{"formula": "ordered Ga0.5Al0.5Sb", "sg": "R3m", "case": "+1.5% biaxial strain in the (0001) plane", "xc": "PET-MAD-S 1.6 (machine-learned potential)", "remark": "without LO-TO splitting", "top zone-centre optical mode [1/cm]": 315}
{"formula": "NbTa5", "sg": "Cmmm", "xc": "PET-OMAD-S (machine-learned potential)", "remark": "without LO-TO splitting", "top zone-centre optical mode [1/cm]": 184}
{"formula": "AlBN2", "sg": "Cm", "xc": "GW (G₀W₀@PBE)", "computed band gap [eV]": 3.59}
{"formula": "strontium plumbate", "sg": "Cmcm", "xc": "GGA-PBE", "lattice parameter a [angstrom]": 3.371, "lattice parameter b [angstrom]": 11.12, "lattice constant c [angstrom]": 8.037, "D_calc [g cm⁻³]": 7.556, "mean distance to the closest neighbouring atom [angstrom]": 2.283, "d_min(Pb–any atom) [angstrom]": 2.193, "observed": "SrPbO3 (orthorhombic distorted perovskite, Pnma): density 7.79 g/cm³"}
{"formula": "CHf2S2", "sg": "I4/mmm", "xc": "r²SCAN+rVV10", "lattice parameter a [angstrom]": 4.333, "lattice constant c [angstrom]": 10.86, "D_calc [g cm⁻³]": 7.056, "mean distance to the closest neighbouring atom [angstrom]": 2.371}
{"formula": "rock-salt YSb", "sg": "Fm-3m", "xc": "RPBE", "D(E) averaged from about 0.2 eV below to about 0.2 eV above EF [states/eV per atom]": 0.138, "Voigt–Reuss–Hill shear modulus [GPa]": 33.57, "VRH-averaged elastic modulus E [GPa]": 84.07, "elastic stiffness c11 [GPa]": 134.0, "elastic stiffness c12 [GPa]": 17.88, "elastic stiffness c44 [GPa]": 22.87}
{"formula": "Hf2ZrTiSe8", "sg": "P-42m", "xc": "PBE+U", "remark": "doubtful", "reciprocal of the direction-averaged inverse hole effective mass [m0]": 0.630}
{"formula": "cesium tetrachlorochromate(II)", "sg": "I4/mmm", "case": "+1% biaxial strain in the (001) plane", "xc": "GGA-PBEsol", "lattice parameter a [angstrom]": 5.084, "lattice constant c [angstrom]": 16.38, "D_calc [g cm⁻³]": 3.605, "mean distance to the closest neighbouring atom [angstrom]": 2.735, "shortest Cr–neighbor distance in the first coordination shell [angstrom]": 2.394, "maximum first-shell Cr–neighbour separation r_max [angstrom]": 2.542, "observed": "unstrained Cs2CrCl4 (tetragonal, I4/mmm): a = 5.215, c = 16.46 Å"}
{"formula": "Al2C3Zr5", "sg": "R-3m", "case": "-4.5% biaxial strain in the (0001) plane, other dimensions held", "xc": "SevenNet-l3i5 (machine-learned potential)", "strain energy [meV/atom]": 80.11, "mean in-plane normal stress in the tension-positive convention [GPa]": -19.15}
{"formula": "TiSi", "sg": "Cmmm", "case": "-3% uniaxial strain along [001], other dimensions held", "xc": "GGA-PBEsol", "mean distance to the closest neighbouring atom [angstrom]": 2.582, "shortest Ti–neighbor distance in the first coordination shell [angstrom]": 2.582, "maximum first-shell Ti–neighbour separation r_max [angstrom]": 2.753}
{"formula": "MgO", "sg": "P42/mnm", "xc": "GGA-PBEsol", "computed minimum direct band gap [eV]": 3.381, "observed": "MgO (rock-salt, Fm-3m): band gap 7.8 eV (approximate)"}
{"formula": "MgRh2Sn", "sg": "Fm-3m", "xc": "GGA-PBE", "atomic volume [Å³ per atom]": 16.0}
{"formula": "TaMoS3Se", "sg": "P-3m1", "case": "+1.2% uniaxial strain along [11-20]", "xc": "PBE+D3(BJ)", "computed band gap [eV]": 0.00}
{"formula": "CoFe", "sg": "Pm-3m", "xc": "rSCAN", "D(E) averaged from about 0.2 eV below to about 0.2 eV above EF [states/eV per atom]": 0.279, "spin polarisation in the vicinity of the Fermi level [%]": -4.24, "largest local magnetic moment (spin contribution) [Bohr magnetons]": 3.167, "observed": "ordered moment 2.9 μB (for Fe, ordered alloy, neutron diffraction and magnetometer)"}
{"formula": "Co3Ni2Pd", "sg": "P3m1", "xc": "MACE-MPA-0 (machine-learned potential)", "elastic stiffness c44 [GPa]": 89.38, "isotropic Poisson ratio (VRH)": 0.286, "isotropic aggregate VP [km/s]": 5.908, "polycrystalline transverse sound velocity [km/s]": 3.233, "Debye temperature from elastic wave velocities [K]": 471.1}
{"formula": "ordered W0.5Mo0.5S2", "case": "2D form, +2% uniaxial strain in its plane, at right angles to a shortest lattice vector, other dimensions held", "xc": "HSE06@PBE", "computed band gap [eV]": 2.02}
{"formula": "trisodium phosphate", "sg": "I-42m", "xc": "r2SCAN meta-GGA", "remark": "without LO-TO splitting", "top zone-centre optical mode [1/cm]": 1003}
{"formula": "CuNi2", "sg": "I4/mmm", "xc": "r²SCAN+rVV10", "D(E) averaged from about 0.2 eV below to about 0.2 eV above EF [states/eV per atom]": 1.060, "⟨vF⟩ [10⁵ m/s]": 2.827, "spin polarisation in the vicinity of the Fermi level [%]": -71.87, "largest local magnetic moment (spin contribution) [Bohr magnetons]": 0.721}
{"formula": "CHf3P3Zr", "sg": "Amm2", "xc": "PET-OMAD-S (machine-learned potential)", "Voigt–Reuss–Hill shear modulus [GPa]": 87.68, "VRH-averaged elastic modulus E [GPa]": 221.9}
{"formula": "CO4Si", "sg": "Cmmm", "case": "at 3 GPa", "xc": "PBE+D3(BJ)", "computed minimum direct band gap [eV]": 2.270}
{"formula": "In2GaAlO6", "sg": "R3", "case": "+2.4% biaxial strain in the (0001) plane, other dimensions held", "xc": "DFT-LDA", "computed band gap [eV]": 1.49}
{"formula": "ordered PtIn1.5Al0.5", "sg": "Cmmm", "xc": "GGA-PBE", "remark": "doubtful: it includes the strain energy of another functional's geometry", "formation energy per atom [eV atom⁻¹]": -0.53}
{"formula": "δ-hafnium nitride", "xc": "WC", "atomic volume [Å³ per atom]": 11.4, "observed": "volume 11.53 Å³/atom (diffraction)"}
{"formula": "Fe2CoNiB4", "sg": "Pm", "xc": "GGA-PBEsol", "net magnetic moment μ [μ_B/atom]": 0.14}
{"formula": "molybdenum disulfide", "case": "2D form, -0.8% biaxial strain in its plane", "xc": "HSE06@PBE", "VBM depth below vacuum [eV]": 6.01}
{"formula": "AlB2-type zirconium diboride", "case": "+3.6% uniaxial strain along [11-20], other dimensions held", "xc": "DFT-LDA", "D(E) averaged from about 0.2 eV below to about 0.2 eV above EF [states/eV per atom]": 0.109}
{"formula": "C3Ge3HfPb5", "sg": "P3m1", "xc": "GGA-PBEsol", "computed band gap [eV]": 0.00}
{"formula": "N2NbZr", "sg": "P4/mmm", "case": "+2.4% biaxial strain in the (001) plane", "xc": "MACE-MPA-0 (machine-learned potential)", "remark": "without LO-TO splitting", "top zone-centre optical mode [1/cm]": 413}
{"formula": "AlInPSb", "sg": "Pmm2", "case": "+2% biaxial strain in the (001) plane, other dimensions held", "xc": "GGA-PBE", "mean distance to the closest neighbouring atom [angstrom]": 2.584, "shortest Sb–neighbor distance in the first coordination shell [angstrom]": 2.689, "maximum first-shell Sb–neighbour separation r_max [angstrom]": 2.821}
{"formula": "cubic niobium nitride", "xc": "GGA-PBEsol", "B0 [GPa]": 336, "observed": "bulk modulus 292 GPa (single crystal, from measured single-crystal elastic constants)"}
{"formula": "HgPbTe2", "sg": "R-3m", "case": "at 1 GPa", "xc": "r2SCAN meta-GGA", "atomic volume [Å³ per atom]": 30.8}
{"formula": "rhombohedral lanthanum gallate", "case": "+1.5% uniaxial strain along [0001], other dimensions held", "xc": "GGA-PBE", "remark": "doubtful", "reciprocal of the direction-averaged inverse hole effective mass [m0]": 1.708}